Computed values

According to rVV10, neutral V<sub>Hf</sub> (site 1 of 2) in CuInHf<sub>2</sub>O<sub>6</sub> [R3, #146] (40-atom supercell, referenced to the pure elements) (remark: doubtful: a missing or small moment may come from starting with too little spin, or none) has a formation enthalpy of 9.3 eV.
According to mBEEF, Mg<sub>2</sub>LaInSi(100) surface [I4mm, #107] (d<sub>slab</sub> = 4.4 Å) has a density of states within about 0.2 eV of the Fermi energy of 0.476 states/eV per atom.
At the DFT-r2SCAN level, a neutral Al vacancy (4-fold site) in Sr2AuZn4Al3 [P-4m2] (40-atom cell) shows a density of states within about 0.4 eV of the Fermi energy of 0.424 states/eV per atom.
At the DFT-HSE06 level, H<sub>F</sub> (site 3 of 4) in Ba<sub>2</sub>WO<sub>3</sub>F<sub>4</sub> [Cc, #9] (substituted fraction x = 1/16) shows a substitution energy E<sub>sub</sub> of 5.2 eV.
According to DFT-r2SCAN, AuCu<sub>3</sub>Al<sub>2</sub>(001) surface [I4<sub>1</sub>/amd, #141] (d<sub>slab</sub> = 11.5 Å) has an average nearest-neighbor distance of 2.620 Å, a height difference between the highest and lowest nuclei in the film of 9.629 Å and a shortest interatomic distance d<sub>min</sub> of 2.521 Å.
According to DFT-HSE06, As substituting for S (next to 4 Mg) in Mg3Cd3S2Se4 [P3m1] (1 in 8) has a theoretical highest occupied to lowest unoccupied eigenvalue gap of 0.970 eV, a net spin magnetisation per cell of 1 Bohr magnetons and a maximum local spin moment of 0.426 Bohr magnetons.
According to PET-OMat-S (machine-learned potential), Mg substituting for Mo in Mo2C [P-31m] (1 in 18) has a substitution energy E<sub>sub</sub> of 0.9 eV.
At the DFT-PBEsol level, Cd<sub>3</sub>Zn<sub>2</sub>Te<sub>5</sub> [Cm, #8] shows an incompressibility of 44 GPa.
At the MEAM (force field) level, Ti<sub>2</sub>NiAl(100) surface [I4/mmm, #139] (d<sub>slab</sub> = 6.2 Å) shows a surface energy of 2.1 J/m².
According to DFT (LDA), a vanadium-on-Mo substitution in TaWMo<sub>2</sub>Se<sub>8</sub> [Imm2, #44] (substituted fraction x = 1/4) (remark: doubtful: the cells may differ in a second way, such as a distortion that only some of them made, so their differences needn't come from the stated change) has a density of states within about 0.4 eV of the Fermi energy of 0.441 states/eV per atom.
According to DFT-HSE06, AgF(10-10) surface [P6<sub>3</sub>/mmc, #194] (d<sub>slab</sub> = 10.6 Å) (remark: doubtful) has a theoretical E<sub>g</sub> of 1.2 eV. Experiment gives bulk AgF (Fm-3m) a band gap of 2.8 eV (4.8 K).
At the DFT-PBEsol level, Rb<sub>2</sub>Te<sub>5</sub>(001) surface [C2/m, #12] (d<sub>slab</sub> = 5.1 Å) shows a theoretical lowest direct bandgap of 0.956 eV.
At the DFT-r2SCAN level, the (110) surface of IrRhZnAl [F-43m] (10.5 Å film) shows a surface energy of 2.2 J/m².
According to DFT-r2SCAN, RuRh2Pt [I-4m2] has a volume per atom of 14 Å³/atom.
At the HSEsol level, Zr<sub>4</sub>NbN<sub>4</sub> [I4/m, #87] shows a density of states within about 0.2 eV of the Fermi energy of 0.249 states/eV per atom.
At the DFT-PBEsol level, neutral V<sub>Co</sub> (site 2 of 3) in Co<sub>5</sub>PtAl<sub>6</sub> [Cmmm, #65] (supercell of 36 atoms) shows an average displacement of first-nearest-neighbor atoms away from the defect site of -0.078 Å and a maximum host-atom displacement of 0.106 Å.